First-principles data

Compound	Space group	Functional	Result	experiment
cubic SnCe3	Pm-3m	DFT (r2SCAN)	shear modulus of elasticity 31 GPa; Young's modulus (Y) 73 GPa	-
Ba3Ta5O15	P4/mbm	DFT (r2SCAN)	bulk modulus 188 GPa	-
orthorhombic Mn3CuRbTe4	Imm2	r2SCAN+rVV10	density 5.40 g/cm³; formation energy with respect to competing phases 63 meV/atom; cohesive energy 3.41 eV atom⁻¹; DOS at E_F 0.28 per eV per atom	-
tetragonal MgF2	P42/mmc	DFT-PBE	cell volume per atom 38.5 Å³/atom	MgF2 (P42/mnm): volume = 10.88 Å³/atom (diffraction)
orthorhombic VAgCs2S4	Fddd	DFT-PBE	density 3.50 g/cm³; formation energy with respect to competing phases -53 meV/atom; cohesive energy 3.71 eV atom⁻¹	-
CoNi2ZnGe	R3m	DFT (r2SCAN)	cell volume per atom 11.7 Å³/atom	-
monoclinic CrCoLu2O6	P21/c	r2SCAN+U	magnetic moment per atom 0.30 μB/atom	-
tetragonal CuRbF4	P4/mbm	DFT-PBE	magnetic moment per atom 0.00 μB/atom	-